DFT results

orthorhombic Ru2IrZn6Pd3 (Cmmm) was studied in DFT-PBEsol, where its computed energy gap equals 0.00 eV.
monoclinic Zr6Al2GaC3 (C2/m) (-3% biaxial strain in (001), no Poisson relaxation) was studied in optB88-vdW, where its DOS within ~0.4 eV of E_F equals 0.440 states/eV per atom.
Within PET-MAD-S 1.6+D3(BJ) (machine-learned potential), orthorhombic Al2SnO5 (Cmcm) is found to have a lowest zone-centre optic mode frequency (negative when imaginary) of 126.1 cm^-1.
rhombohedral In2BAlAs4 (R3m) was studied in DFT (r2SCAN) (remark: without LO-TO splitting), where its highest Γ-point phonon frequency equals 627 cm^-1.
tetragonal TaMoIr2 (I-4m2) was studied in MACE-MPA-0 (machine-learned potential), where its formation enthalpy equals -0.33 eV/atom.
Within MACE-MPA-0 (machine-learned potential), Pd3In (Pm-3m) (-0.75% biaxial strain in the (111) plane) (remark: without LO-TO splitting) is found to have a highest Γ-point phonon frequency of 179 cm^-1.
Within evGW0@r2SCAN, tetragonal perovskite PbTiO3 ((110) biaxial strain, ε = +2%) is found to have a computed energy gap of 3.60 eV.
TlZnInI2Br4 (C2) was studied in hybrid DFT (HSE06), where its formation enthalpy equals -0.90 eV/atom.
Within hybrid DFT (HSE06), orthorhombic Bi4Se3O4 (Amm2) ((010) biaxial strain, ε = -3.6%) is found to have a lowest zone-centre optic mode frequency (negative when imaginary) of 30.73 cm^-1.
orthorhombic LaYMo2N6 (Amm2) was studied in hybrid DFT (HSE06), where its computed energy gap equals 1.68 eV.
Mn2Fe3 (Fmmm) was studied in PET-OMat-S (machine-learned potential), where its bulk modulus B_0 equals 151 GPa. In experiments on Mn2Fe3 (alloy, Fm-3m), the bulk modulus is 123 GPa (293 K, ultrasonic pulse-echo overlap).
rhombohedral LaGaO3 (R-3c) (+3.6% uniaxial deformation along [1-100]) was studied in DFT-PBEsol, where its atomic volume equals 11.9 Å³/atom. Experimentally, unstrained LaGaO3 (R-3c) has a volume of 11.91 Å³/atom (diffraction).
tetragonal Nb5Mo3 (P4/mmm) was studied in HSE12s, where its computed energy gap equals 0.00 eV.
Within DFT (LDA), KIF6 (R-3) is found to have a directionally averaged hole effective mass (harmonic mean) of 4.141 m₀.
cubic RbK2P (Fm-3m) was studied in DFT-PBEsol, where its computed energy gap equals 0.96 eV.
Within GFN1-xTB (tight binding), tetragonal GaAl2PAs2 (I-4m2) (+2% uniaxial deformation along [001]) is found to have an atomic volume of 22.3 Å³/atom.
Within DFT-PBEsol, tetragonal CaAlLaAg (P4mm) is found to have a ρλ along the c-axis of 54.18 10⁻¹⁶ Ω m², a ν_H of 0.303, a longitudinal wave velocity of the polycrystalline aggregate of 3.839 km/s, a polycrystalline transverse sound velocity of 2.041 km/s and a Debye characteristic temperature from elastic data of 231.2 K.
emplectite (CuBiS2) (under an applied pressure of 4.5 GPa) was studied in DFT-PBEsol (remark: without LO-TO splitting), where its highest Γ-point phonon frequency equals 359 cm^-1.
Within DFT-PBEsol, monoclinic ScAlO3 (P21/m) is found to have an ε(0) of 10.2.
tetragonal Mg5Se2Te3 (I-4m2) was studied in MACE-MPA-0 (machine-learned potential), where its lowest zone-centre optic mode frequency (negative when imaginary) equals 40.22 cm^-1.
Na2Cd2F4BrCl (I4mm) was studied in DFT-PBEsol (remark: without LO-TO splitting), where its highest Γ-point phonon frequency equals 443 cm^-1.
Within DFT-PBEsol, ScGaZnO4 (R3m) (remark: without LO-TO splitting) is found to have a highest Γ-point phonon frequency of 647 cm^-1.
Within EAM (force field), L1₂-ordered Pt3Ag ((001) biaxial strain, ε = +0.8%) is found to have an energy relative to the unstrained structure of 1.293 meV atom⁻¹ and an average in-plane normal stress (+ tensile, − compressive) of 1.690 GPa.
LiLaRhSb (F-43m) was studied in DFT (LDA), where its m_e* equals 0.43 m₀.